Within B3PW91, Pb2SSe [I41/amd] is found to have an atomic volume of 28 Å³/atom.

KLuO2 [P63/mmc] was studied in r²SCAN, where its atomic volume equals 15 Å³/atom.

Within LDA, MgNiSi [P4/nmm] is found to have an atomic volume of 14 Å³/atom.

cubic triiron tetraoxide (at a pressure of 15 GPa) was studied in CHGNet 0.3.0 (machine-learned potential), where its atomic volume equals 10 Å³/atom. In the lab, Fe3O4 (Fd-3m) at ambient pressure shows a volume of 10.56 Å³/atom (diffraction).

Within PBEsol, Sc2Ru4ZnGa [P4/mmm] is found to have an atomic volume of 14 Å³/atom.

GaAlS3 [R32] was studied in PBEsol, where its atomic volume equals 18 Å³/atom.

Within PBEsol, Sr2Lu2Cu2SeS5 [Cm] is found to have an atomic volume of 21 Å³/atom.

Within PBEsol, CaZn2As2 [P-3m1] is found to have an atomic volume of 20 Å³/atom. In experiments on it, the volume is 21.03 Å³/atom (diffraction).

Fe4Pt5 [I4/mmm] was studied in MACE-MPA-0 (machine-learned potential), where its atomic volume equals 14 Å³/atom.

Within r2SCAN+SOC, LaRhGa [Amm2] is found to have an atomic volume of 23 Å³/atom.

Ba2IrO4 [I4/mmm] (-0.5% biaxial strain in the (110) plane) was studied in PBEsol, where its atomic volume equals 15 Å³/atom.

Within PBEsol, V3Au2 [I4/mmm] is found to have an atomic volume of 15 Å³/atom.

Pb4CdSTe4 [R-3m] (uniaxial [1-100] strain of +1%) was studied in r2SCAN0+SOC, where its atomic volume equals 31 Å³/atom.

Na2ZnSnSe4 [I-42m] was studied in r²SCAN, where its atomic volume equals 29 Å³/atom.

zirconium monoarsenide (ZrAs) [P63/mmc] (starting prototype: NiAs) was studied in LDA, where its atomic volume equals 20 Å³/atom.

Within SevenNet-0 (machine-learned potential), V2NbSb [Ama2] is found to have an atomic volume of 16 Å³/atom.